Simulation summary

Ca3Pd2Au7 in C2/m, Zr substituting for Ca (20-fold site), 1 in 9 by r²SCAN → electronic density of states near the Fermi level (within about 0.4 eV) 0.443 states/eV per atom
Zr6CoAs2 in P31m, neutral Co interstitial, 27-atom cell, from the pure elements by r²SCAN → ΔE_f 1.58 eV
Mn3Ir in Pm-3m, #221 by MACE-MPA-0 (machine-learned potential) → formation energy -0.18 eV/atom
Cd2Hg2SeTe3 in Pmm2, #25, substitutional Au impurity at the Hg site (Au(Hg)), 1 of 8 replaced by PET-OMat-S+D3(BJ) (machine-learned potential) → substitution energy 0.65 eV
NaBaAgSnSe4(100) slab in I-4, #82, 14.8 Å thick film by optB88-vdW → electron affinity 4.51 eV
D019 Ti3Sn in P63/mmc, (10-11) surface, 10.3 Å film by r²SCAN → electronic density of states near the Fermi level (within about 0.2 eV) 1.188 states/eV per atom
vacancy-ordered double perovskite Cs2TeCl6 in Fm-3m by r²SCAN → cell parameter a 10.54 Å, ρ 3.433 g cm⁻³, mean distance to the closest neighbouring atom 2.815 Å, separation of the closest pair of atoms 2.554 Å [experiment: a = 10.467 Å (single crystal, 293 K, single-crystal X-ray diffraction), density 3.51 g/cm³ (cubic)]
Au2Cu8Ge, (100) thin film, roughly 13 angstroms thick, using the ordered phase's crystallographic axes, outermost gold atoms replaced by platinum by HSE → calculated VBM–CBM gap 0.00 eV
Mg2ZnHgSe2Te2 in Amm2, #38 by GGA-PBEsol → longitudinal sound speed in the polycrystalline material 3.543 km/s, polycrystalline transverse sound velocity 1.712 km/s, elastic Debye temperature θ_D 186.7 K
In3Al2B3P8 in P222, #16 by r²SCAN → formation energy -0.20 eV/atom
neptunyl(VI) fluoride in R-3m, #166, freestanding sheet, layer count 3 by rVV10+SOC → highest spin magnetic moment among all atomic sites 0.893 μ_B, largest orbital moment magnitude on any atom 1.870 μ_B
rutile-type calcium dichloride, substitutional In impurity at the Ca site (In(Ca)), 1 of 8 replaced by r²SCAN → substitution energy 5.25 eV